Crystal, Space group, Case, lab value, Functional, Remark, Result
rhombohedral Ba2LaRuO6, R-3, +1% uniaxial strain parallel to [0001], "unstrained Ba2LaRuO6 (P-1): ordered moment = 1.96 μB (powder, for Ru, neutron diffraction)", mBJ, -, maximum local spin moment 2.116 μB
monoclinic Na2Co2TeO6, -, -, "ordered moment = 1.83 μB (for Co, 1.6 K, neutron powder diffraction)", LDA+U, -, maximum local spin moment 2.640 μB
rhombohedral LaCr4Se8, R-3m, magnetic moments reversed on every other (10-10) plane, -, HSE06, -, maximum local spin moment 3.079 μB
rhombohedral LiOsP2O6, R3m, -, -, AM05, doubtful: the smearing may have much effect on the result, maximum local spin moment 1.605 μB
RbMgCrBr6, P312, -, -, HSE06, -, maximum local spin moment 3.057 μB
orthorhombic PbVS3, Cmc2_1, magnetic moments reversed on every other (001) plane, -, HSE06, -, maximum local spin moment 1.037 μB
hexagonal vanadium(II) selenide, P6_3/mmc, +2% (0001) biaxial strain, -, HSE06, not the ground state, maximum local spin moment 2.754 μB; strain energy per atom 7.296 meV per atom; mean in-plane normal stress in the tension-positive convention 2.957 GPa
antifluorite potassium hexabromoosmate(IV), -, -2% uniaxial strain parallel to [111], -, HSE06, "doubtful: the cells may be in different spin or electronic states, so their differences needn't come from the stated change", maximum local spin moment 1.637 μB
tetragonal Li2MnCl4, I-42m, +2.4% (001) biaxial strain, -, LDA, -, "maximum local spin moment 4.158 μB; magnetocrystalline anisotropy energy (MAE, easy axis positive) 0.000 meV per atom; magneto-crystalline anisotropy energy (MAE) per volume (positive values favour an easy axis) -0.003 MJ/m³; M_orb for the most magnetic atomic species 0.007 μB; strain energy per atom 0.521 meV per atom; mean in-plane normal stress in the tension-positive convention 0.243 GPa"
rhombohedral Na2OsCl6, R-3, -0.5% (0001) biaxial strain, -, HSE12s, -, maximum local spin moment 1.690 μB
cubic SrCu3Ge4O12, Im-3, +1% (001) biaxial strain, -, PBEsol, -, maximum local spin moment 0.609 μB; strain energy per atom 2.314 meV per atom; mean in-plane normal stress in the tension-positive convention 4.277 GPa
orthorhombic BaCr2O5, Pmmn, +3% uniaxial strain parallel to [001], -, HISS, doubtful: the result may have an error that comes from the set-up or the analysis, maximum local spin moment 1.660 μB
triclinic C8H12Cl4N4O2V2, P-1, at 0.5 gigapascals, -, SCAN+rVV10, -, maximum local spin moment 1.007 μB
rhombohedral Ba3NiO4, R-3c, +0.5% (0001) biaxial strain, -, r2SCAN, -, maximum local spin moment 1.308 μB
orthorhombic VSe5, Cmcm, ferromagnetic order, -, HSE06+D3(BJ), -, maximum local spin moment 1.374 μB
triclinic C14H8Fe2N6O4S4, P-1, at 8 gigapascals, -, DD-RSH-CAM, -, maximum local spin moment 3.657 μB